According to r2SCAN, the orthorhombic Ga8Ag3Ca3 (130) surface (Immm, #71) has a WF of 4.0 eV.
According to r2SCAN, trigonal Ni2NaSe2 (P-3m1, #164) (NM calculation) has a ρ_calc of 5.54 g cm⁻³, a cohesion energy of 3.63 eV atom⁻¹ and a N(EF) of 0.555 per eV per atom.
According to r2SCAN+rVV10, neutral Vac_Ge in tetragonal GeTe2 (I-42d, #122) has a total magnetic moment difference (cell with one vacancy minus perfect cell) of 0.00 μB.
According to HSE06, tetragonal AlInZnSe4 (I-4, #82) has a calculated band gap of 2.4 eV.
At the r2SCAN level, tetragonal Pd6MgU (P4/mmm, #123) shows a maximum atomic magnetic moment μ_max of 1.69 μB, a saturation magnetization of 0.00 T, a magnitude of the spin polarisation of the Fermi-level density of states of 0.00 % and an energetic preference for ferromagnetism over the lowest-lying alternative ordering of -11 meV per magnetic atom.
At the r2SCAN level, neutral Vac_Mg in tetragonal ZrMgN2 (I41/amd, #141) shows a total magnetic moment difference (cell with one vacancy minus perfect cell) of 0.70 μB.
At the r2SCAN level, Pd3Cu13 (Amm2) shows a cell volume per atom of 12 Å³ per atom.
According to the study of adsorption in HSE06+D4 (starting from r2SCAN's structures), the tetragonal GaAgTe2 (110) surface (I-42d, #122) has an E_ads of CO (HSE06+D4) of -0.26 eV.
According to r2SCAN, the orthorhombic Pt10Zr7 (111) surface (Cmce, #64) has a specific surface energy of 2.0 J/m^2.
According to r2SCAN, monoclinic Hf15CaSi16 (Cm, #8) has a magnetic moment per atom of 0.0 Bohr magnetons per atom.
According to r2SCAN, Cu8Ga (I4/mmm) has an incompressibility of 157 GPa.
According to r2SCAN+rVV10, rhombohedral NbTa3Li4O12 (R3, #146) has a magnetic moment per atom of 0.0 Bohr magnetons per atom.
According to a learned potential, on slabs that it relaxed and DFT didn't, monoclinic ZnNaRbP2O7 (P21/c, #14) has an average surface energy of the equilibrium crystal shape from slabs relaxed with a machine-learned potential rather than DFT of 0.617 J/m^2, an area fraction of the dominant facet family in the Wulff shape (MLIP-relaxed slabs, no DFT relaxation) of 40 %, an equilibrium morphology flatness from MLFF-optimised slabs without DFT re-optimisation of 1.23, a Wulff shape elongation (MLIP-relaxed slabs, no DFT relaxation) of 1.25 and an ECS sphericity from MLFF-relaxed slabs without DFT relaxation of 0.88.
According to HSE06, rhombohedral Al4C3 has a magnetic moment per atom of 0.0 Bohr magnetons per atom.
At the r2SCAN+rVV10 level, the tetragonal AgHf2 (312) surface (I4/mcm, #140) shows a WF of 4.1 eV.
According to r2SCAN, the monoclinic Ga7ScCu8O16 (120) surface (C2/m, #12) has a valence band maximum below the vacuum level of 4.8 eV.
According to r2SCAN, a dilute Pt impurity in monoclinic Co4Fe5Ge (C2/m, #12) has an E_sol(Pt) of -0.48 eV, a ΔH_sol(Pt) at saturation of 0.50 eV and a V(cell with one Pt solute) − V(pristine cell) of 7.1 Å3.
According to r2SCAN, orthorhombic TlP5 (Pmc21, #26) has a ρ_calc of 4.18 g cm⁻³, an energy relative to competing phases of -13 meV atom⁻¹ and a cohesion energy of 3.24 eV atom⁻¹.
At the r2SCAN level, orthorhombic AlYCaO4 (Cmcm, #63) shows a ρ_calc of 4.67 g cm⁻³, an energy relative to competing phases of 27 meV atom⁻¹ and a cohesion energy of 6.51 eV atom⁻¹.
According to r2SCAN, the (111) surface of Cs2Te3 (Cmc21) has a specific surface energy of 0.2 J/m^2.
According to r2SCAN, monoclinic UCd3O6 (P21/c, #14) has an E_f of -2.1 eV atom⁻¹.
According to r2SCAN, tetragonal Al8Ag (I4/mmm, #139) has an E_f of 0.0 eV atom⁻¹.
At the r2SCAN level, tetragonal Y2Ge2O7 (P41212, #92) shows a ρ_calc of 5.01 g cm⁻³, an energy relative to competing phases of 8 meV atom⁻¹ and a cohesion energy of 6.11 eV atom⁻¹.
At the DD-r2SCANH with spin-orbit coupling level, trigonal ordered Mg0.2Zn0.8O (P3m1, #156) shows a calculated band gap of 3.8 eV. Experimentally, Mg0.2Zn0.8O (wurtzite, P63mc) has a band gap of 3.58 eV (film, 300 K, UV-Vis transmittance and reflectance).
According to RPBE, the (10-14) surface of HfTiC2 (R-3m) has an E_ads(C) from RPBE of 2.05 eV.
At the r2SCAN level, monoclinic AlGa2Dy2 (C2/m, #12) shows a cell volume per atom of 22 Å³ per atom.
According to r2SCAN+rVV10, rhombohedral MgSnB2O6 (R-3, #148) has an E_f of -2.6 eV atom⁻¹.
At the r2SCAN+rVV10 level, rhombohedral ReSc6O12 (R-3, #148) shows an incompressibility of 183 GPa.
At the r2SCAN level, the tetragonal PdRh3 (103) surface (P4/mmm, #123) shows a specific surface energy of 2.2 J/m^2.
At the r2SCAN level, the orthorhombic ordered Sc0.5Al0.5N (110) surface (Pmc21, #26) shows a valence band maximum below the vacuum level of 4.4 eV.
According to HSE06, β-V2Zn2O7 has a calculated minimum vertical gap between the valence and conduction bands of 3.78 eV.
According to HSE06, monoclinic CuGeSiP3 (Cm, #8) has a calculated minimum vertical gap between the valence and conduction bands of 0.43 eV and a calculated energy gap including spin-orbit interaction of 0.37 eV.